We ran DD-r²SCANH on Al₅BO₅ in P3 and found that its calculated energy band gap is 4.44 eV.
When Al₁₀NiMgTl₂F₃₆ in P1̄ is calculated with HSE06, the calculated energy band gap is 6.57 eV.
When Au2In3Sn in P-4m2 is calculated with r2SCAN, the calculated energy band gap is 0.00 eV.
We ran PBEsol on ReMo₂Si in P4₂/mmc and found that its calculated energy band gap is 0.00 eV.
When ZrBiSrCs₃Te₃ in P1̄ is calculated with HSE06, the calculated energy band gap is 1.84 eV.
When LaScSi2O4N2 in C2/c is calculated with HSE06, the calculated energy band gap is 4.84 eV.
We ran r²SCANh on ZnBeP₄ in C222₁ and found that its calculated energy band gap is 1.78 eV.
We ran r²SCANh on Bi₃ScBa₃ in C2/m and found that its calculated energy band gap is 1.41 eV.
When OsTeSe in P2₁/c is calculated with r²SCAN+rVV10, the calculated energy band gap is 0.00 eV.
We ran r2SCAN on TlRh₂Zr₂Li₂Sb in P4̄m2 and found that its calculated energy band gap is 1.25 eV.
We ran r2SCAN on CoBO3 in P-31c and found that its calculated energy band gap is 1.36 eV.
When BC₂P in Pna2₁ is calculated with an optimally tuned hybrid, the calculated energy band gap is 2.93 eV.
When GaInLiGeAs in R3m is calculated with r²SCAN+rVV10, the calculated energy band gap is 0.28 eV.
We ran r²SCAN+rVV10 on Bi₂Mg₂La in P3̄m1 and found that its calculated energy band gap is 0.00 eV.
When BP (F-43m) is measured, the band gap is 2.1 eV. When zinc-blende BP in F-43m is calculated with GW (G₀W₀@r²SCAN), the calculated energy band gap is 2.14 eV.
We ran r²SCAN+U on RhPt₂CoO₅ in Imm2 and found that its calculated energy band gap is 0.00 eV.
When Be₂Ge₃O₈ in Pmn2₁ is calculated with HSE06, the calculated energy band gap is 4.28 eV.
When In2Te3Se2 in Cc is calculated with r2SCAN, the calculated energy band gap is 1.26 eV.
When Ca2HgSb2 in Cmc21 is calculated with HSE06, the calculated energy band gap is 0.56 eV.
We ran r2SCAN on NbFePbBaO₆ in Pmn2₁ and found that its calculated energy band gap is 1.75 eV.
We ran DD-RSH-CAM with spin-orbit coupling on wurtzite-derived MoZn₃N₄ and found that its calculated energy band gap is 3.75 eV.
When NdYIn2O6 in P31m is calculated with HSE06 (remark: 4f levels left out), the calculated energy band gap is 3.58 eV.
We ran HSE06 on AlNa₂K₃Ge₂S₈ in C2 and found that its calculated energy band gap is 3.83 eV.
When CdGeAs2 (I-42d) is measured, the band gap is 0.57 eV. When chalcopyrite CdGeAs2 in I-42d is calculated with G0W0 with spin-orbit coupling, the calculated energy band gap is 0.36 eV.